Computed values

ZrIr5 (Cmmm) by r2SCAN -> elastic modulus c11 497 GPa, elastic modulus c12 222 GPa, elastic modulus c13 220 GPa, elastic modulus c22 478 GPa, elastic modulus c23 213 GPa, elastic modulus c33 500 GPa
Y5Ir2Au (I4/mcm) by r2SCAN -> average Y Bader charge 1.49 e, average Ir Bader charge -2.47 e, average Au Bader charge -2.48 e
CePd5Al2 (I4/mmm) by r2SCAN -> net spin moment 0.1 μB/atom; vs lab value: saturation moment per atom 0.25 μB (tetragonal ZrNi2Al5-type, single crystal, in a saturating field, 0.3 K, capacitive Faraday magnetometry)
Na2SnGeO4 (Pmn21, #31) by HSE06 -> calculated band-gap energy 3.8 eV